Calculated properties

monoclinic Pb₄SeSTe₂ in P2/m by r2SCAN meta-GGA (remark: doubtful) → electron effective mass 0.16 m_e
cubic Fe₃Sb in Pm3̄m by DFT (PBEsol) → volume 13.3 Å³/atom
rhombohedral Bi₃Sb₅ in R3m, +2.25% shear strain between [0001] and [11-20] by DFT (PBE) → energy relative to the unstrained cell 1.169 meV/atom, shear stress 0.429 GPa
tetragonal V₂LaRbO₇ in P4/mmm by PBE+U → largest spin moment on one atom 0.000 μB
HfS2, sheet, +1% uniaxial strain along a shortest lattice vector by HSEsol → theoretical band gap 2.09 eV
CsCl-type CsI by GW (G0W0@LDA) → theoretical band gap 5.48 eV [experiment: band gap 6.2 eV]
trigonal GaScN₂ in P3m1, at 3 GPa by HSE06 hybrid DFT → theoretical band gap 3.25 eV
Pb4C3Ge in Amm2 by PET-MAD-S 1.6 (machine-learned potential) → shear modulus (Hill average) 30.51 GPa, Young's modulus (Hill average) 78.80 GPa, Poisson's ratio (Hill average) 0.291, longitudinal speed of sound in a polycrystal 3.430 km/s, transverse speed of sound in a polycrystal 1.861 km/s, elastic Debye temperature 220.3 K
InGa2N3 in P3m1 by DFT-LDA → bulk modulus 177 GPa
rhombohedral InScGa₂N₄ in R3m by DFT (PBE) → volume 11.0 Å³/atom
orthorhombic VK₃B₂O₆ in Pnnm by PBE+U → largest spin moment on one atom 1.890 μB
Ta2W3C2N3 in P3m1, +1% biaxial strain in the (0001) plane, other dimensions held by DFT (PBEsol) → density of states within about 0.2 eV of the Fermi level 0.172 states/eV per atom, energy relative to the unstrained cell 5.700 meV/atom, mean in-plane stress, positive in tension 8.833 GPa